Simulation summary

optB88-vdW run on HfSnS2Se2 (P3m1), at 4 GPa finished: lowest zone-centre optic mode frequency (negative when imaginary) = 36.86 cm-1
mBJ run on ordered Mg0.25Zn0.75O (P3m1, No. 156), +1% biaxial strain parallel to (0001) finished: calculated energy gap = 2.98 eV; vs expt.: Mg0.25Zn0.75O (alloy, P63mc): band gap = 3.83 eV (film, optical absorption)
PBEsol run on HfSiO4 (F-43m, No. 216), keeping the TiSiO4 lattice finished: calculated minimum direct energy gap = 5.062 eV
r2SCAN run on spinel Y2CdS4, -3% biaxial strain parallel to (001) finished: directional harmonic mean hole mass ⟨1/mh*⟩⁻¹ = 0.574 m_0, E_strain = 11.34 meV/atom, avg. in-plane stress (+ = tension) = -2.427 GPa
EAM (force field) run on Zr5CuPb3 (P63/mcm, No. 193), -1% biaxial strain parallel to (10-10) finished: E_strain = -2.748 meV/atom, avg. in-plane stress (+ = tension) = 0.842 GPa
revPBE run on Ni3Cu5 (P2/m, No. 10) finished: formation energy = 0.05 eV/atom
PBE run on fcc Fe (Fm-3m, No. 225) (remark: not the ground state) finished: C12 = 148.8 GPa, C44 = 180.4 GPa, maximum local spin moment = 1.034 μB, Poisson's ratio (Voigt–Reuss–Hill average) = 0.231, speed of sound (longitudinal, polycrystalline) = 6.701 km s⁻¹, vt (polycrystal) = 3.964 km s⁻¹; vs expt.: C12 = 122 GPa (γ (fcc), single crystal, 1428 K, adiabatic, approximate), C44 = 77 GPa (γ (fcc), single crystal, 1428 K, adiabatic, approximate), ordered moment = 0.7 μB (γ (fcc), for Fe, approximate, metastable γ-Fe at low temperature); Fe (Im-3m): longitudinal speed of sound = 5.96 km/s (bulk (plate) velocity), transverse speed of sound = 3.24 km/s (polycrystal, 295 K); Fe (α, Im-3m): Poisson's ratio = 0.29 (298 K)
LDA run on wurtzite BeO finished: calculated minimum direct energy gap = 7.630 eV; vs expt.: band gap = 10.5 eV (300 K, average over anisotropy)
PBE0@PBE run on cubic perovskite BaSnO3, +1% [111] uniaxial strain finished: calculated minimum direct energy gap = 3.631 eV; vs expt.: unstrained BaSnO3 (cubic perovskite, Pm-3m): smallest direct gap = 3.1 eV (single crystal, optical transmission)
r2SCAN run on ordered WS0.5Se1.5, 2D sheet, in-plane uniaxial ε = -0.8%, ⊥ shortest lattice translation (remark: doubtful) finished: conduction band minimum below the vacuum level = 3.85 eV
vdW-DF-cx run on Si (Pm-3m, No. 221) finished: DOS near EF (about ±0.2 eV) = 0.437 states/eV per atom, mean Fermi velocity ⟨vF⟩ = 13.21 10⁵ m/s, GH = 29.57 GPa, aggregate Young's modulus Y (VRH) = 80.45 GPa, C11 = 207.9 GPa, C12 = 40.21 GPa; vs expt.: Si (Fd-3m): shear modulus = 64.1 GPa, Young's modulus = 179 GPa
PBE0 run on ordered Ba0.5Sr0.5TiO3 (P4mm, No. 99), +1.2% [100] uniaxial strain finished: calculated energy gap = 4.00 eV; vs expt.: Ba0.5Sr0.5TiO3 (alloy, Pm-3m): optical gap = 3.05 eV (film, spin-coated at 5500 rpm on Si, annealed at 850 C, Tauc plot from reflectance)